Calculated properties

Q: What does LAK give for Nb5W4 [I4/mmm] (biaxially strained by -1.5% in the (001) plane, cell otherwise fixed)?
A: The calculated band gap Eg is 0.0 eV.

Q: What does r²SCAN give for InAl4BP6 [Cm]?
A: The mean atomic volume is 20 Å³/atom.

Q: What does r2SCAN+rVV10 give for RuCoNiSi6 [Imm2] (pressurized to 3 GPa)?
A: The DOS within ~0.2 eV of EF is 0.304 states/eV per atom.

Q: What does PBEsol give for Ta6NbMo5 [Immm] (remark: without LO-TO splitting)?
A: The highest phonon wavenumber at q = 0 (without LO–TO splitting) is 234 cm⁻¹.

Q: What does PET-OMat-S (machine-learned potential) give for WMn2InB4 [Pmmm]?
A: The K0 is 172 GPa.

Q: What does MS1 give for Rh3PtCu3 [R3m] (remark: doubtful: it includes the strain energy of another functional's geometry)?
A: The formation enthalpy is 0.0 eV atom⁻¹.

Q: What does SevenNet-l3i5 (machine-learned potential) give for Pt5Cd [Cmmm]?
A: The mean atomic volume is 16 Å³/atom.

Task: estimate the SevenNet-0 (machine-learned potential) result for RbMg4Sb3 [P4/mmm] (remark: without LO-TO splitting).
Answer: highest phonon wavenumber at q = 0 (without LO–TO splitting) 234 cm⁻¹

Task: estimate the optB88-vdW result for LaAuGa6 [P4/mmm].
Answer: calculated band gap Eg 0.0 eV

Task: estimate the r²SCAN result for KCu4S3 [P4/mmm] (ε_biax = +2% in the (001) plane).
Answer: DOS within ~0.2 eV of EF 0.500 states/eV per atom

Task: estimate the PBEsol result for Rb2Sb2OSe3 [P1].
Answer: mean atomic volume 33 Å³/atom

Task: estimate the SevenNet-0+D3(BJ) (machine-learned potential) result for BeZnSiGeAs4 [P1].
Answer: mean atomic volume 20 Å³/atom

Q: What does rev-vdW-DF2 give for Sr2Pd2Al [Fdd2]?
A: The calculated band gap Eg is 0.0 eV.

Task: estimate the RPA@r2SCAN result for Ga2B2NP3 [P3m1].
Answer: formation enthalpy 0.1 eV atom⁻¹

Task: estimate the HSE06 result for Ti2Ta3Si4 [P2_1/c].
Answer: DOS within ~0.4 eV of EF 0.320 states/eV per atom

Q: What does HSE06 give for SbScO3 [R3m]?
A: The calculated minimum direct energy gap is 4.782 eV and the median optical transition energy is 8.791 eV.

Measurements on CuInS2 (I-42d) find a volume of 21.20 Å³/atom (diffraction).
Q: What does LDA give for CuAu-ordered CuInS2 [P-4m2]?
A: The mean atomic volume is 20 Å³/atom.

Task: estimate the PBEsol result for MgSn2Se2Te [Fmm2].
Answer: formation enthalpy -0.6 eV atom⁻¹

Task: estimate the PBEsol result for Pb2ZrO2Se2 [I4/mmm].
Answer: calculated minimum direct energy gap 1.559 eV

Q: What does PBEsol give for BaZrHf2O7 [C2]?
A: The lowest optical phonon frequency at Γ (imaginary shown as negative) is 90.37 cm⁻¹, the ⟨ε∞⟩ is 4.908 and the long-wavelength index of refraction (isotropic average) is 2.216.

Q: What does r²SCAN give for Fe3PtPdNi7 [Fmmm]?
A: The DOS within ~0.4 eV of EF is 0.632 states/eV per atom, the spin polarisation of the electronic states near the Fermi level is -57.00 % and the maximum site-projected spin moment is 3.342 μ_B.

Task: estimate the LDA result for TiMn2S6 [P-3m1] (remark: doubtful: it includes the strain energy of another functional's geometry).
Answer: formation enthalpy -0.9 eV atom⁻¹

Task: estimate the SevenNet-0 (machine-learned potential) result for Hg4ZnSe2Te3 [R3m] (remark: without LO-TO splitting).
Answer: highest phonon wavenumber at q = 0 (without LO–TO splitting) 162 cm⁻¹

Q: What does RPA@r2SCAN give for Al2SSe2 [Immm]?
A: The formation enthalpy is -1.0 eV atom⁻¹.

Q: What does HSE12s give for KTlO [C2/m]?
A: The calculated minimum direct energy gap is 2.585 eV.

Task: estimate the LDA+U result for MgVI4 [C2/m] (magnetic moments in a 120° spiral).
Answer: calculated band gap Eg 2.5 eV

Task: estimate the rVV10 result for Nb5Se2 [I4/mmm].
Answer: K0 81 GPa

Q: What does evGW0@r2SCAN give for LaSc3As4Se4 [Pm] (ε_biax = +1.5% in the (010) plane)?
A: The calculated minimum direct energy gap is 1.012 eV.

Task: estimate the HSE06+D3(BJ) result for La2CI2 [P-3m1].
Answer: electron effective mass 0.48 mₑ

Q: What does MACE-MPA-0 (machine-learned potential) give for TaSbRh6 [P4/mmm] (under uniaxial strain of -3.6% in the [110] direction, other dimensions fixed)?
A: The E_strain is 29.31 meV per atom and the applied uniaxial stress (σ > 0 for tension) is -18.50 GPa.

When unstrained AlB2 (P6/mmm) is measured, a = 3.005, c = 3.245 Å. When unstrained AlB2 (hexagonal, P6/mmm) is measured, the density is 3.19 g/cm³ (X-ray).
Q: What does r²SCAN give for AlB2 [P6/mmm] (uniaxial strain ∥ [1-100]: +1%)?
A: The cell length c is 3.268 Å, the volumetric mass density is 3.153 g/cm3, the avg. NN distance rNN is 1.948 Å, the shortest center-to-vertex distance in the B coordination polyhedron is 1.732 Å, the maximum distance from B to its first-shell neighbors is 1.744 Å and the mean lateral strain ε_lat is -0.065 %.

Task: estimate the MACE-MPA-0 (machine-learned potential) result for TiAuTl2 [P4/mmm].
Answer: mean atomic volume 21 Å³/atom